HfGeO₄ (space group Cmmm), (001) biaxial strain, ε = -3% by SevenNet-l3i5 (machine-learned potential) -> mean atomic volume 10.8 Å^3/atom; vs experimental value: unstrained HfGeO4 (I41/a): volume = 10.34 Å³/atom (diffraction)
CsMnCl₃ (space group R-3m) by DFT (LDA) (remark: not the ground state) -> mean atomic volume 25.2 Å^3/atom; vs experimental value: volume = 27.94 Å³/atom (diffraction)
Cu₂AlGaS₄ (space group I-4), (001) biaxial strain, ε = -3% by DFT-PBE -> unit-cell parameter a 5.193 angstrom, length of lattice vector c 10.96 angstrom, density 3.956 g/cm³, avg. NN distance rNN 2.282 angstrom, smallest first-neighbour distance of gallium 2.306 angstrom, distance from Ga to its farthest first-shell neighbor 2.306 angstrom
Hf₂Al₃C₄ (space group P6₃/mmc) by vdW-DF-cx -> density of states within about 0.4 eV of the Fermi energy 0.101 states/eV per atom
NbW (space group I4₁/amd) by PET-OMAD-S (machine-learned potential) -> mean atomic volume 16.5 Å^3/atom
Ca₂BiVO₆ (space group I4/m) by DFT-PBE -> density 5.408 g/cm³, avg. NN distance rNN 2.050 angstrom, unit-cell parameter a 5.686 angstrom, length of lattice vector c 8.283 angstrom, mean distance d_avg of the 6 nearest atoms from the Bi site 2.305 angstrom
P₂Se₃ (space group Pnma) by PBE+D3(BJ) -> mean atomic volume 21.7 Å^3/atom
AgCu₂Ga (space group P4/mmm) by DFT-PBEsol -> mean atomic volume 13.5 Å^3/atom